Calculated properties

* chalcopyrite AgAlSe2 in I-42d: r2SCAN E_g (r2SCAN, 300 K) 1.64 eV [experiment: band gap 2.55 eV]
* chalcopyrite CuAlS2 in I-42d: r2SCAN E_g (r2SCAN, 300 K) 2.08 eV [experiment: band gap 3.35 eV (chalcopyrite)]
* InGa3O6 in Cm: r2SCAN E_g (r2SCAN, 300 K) 1.75 eV [experiment: (In0.25Ga0.75)2O3 (alloy): band gap 4.55 eV (PLD film)]
* MgB9N in R-3m: r2SCAN E_g (r2SCAN, 300 K) 1.65 eV
* GaBeCuSe3 in Cm: r2SCAN E_g (r2SCAN, 300 K) 0.87 eV
* Cu2SiS3 in Cmc21: r2SCAN E_g (r2SCAN, 300 K) 1.35 eV [experiment: Cu2SiS3 (phase not stated): band gap 2.56 eV]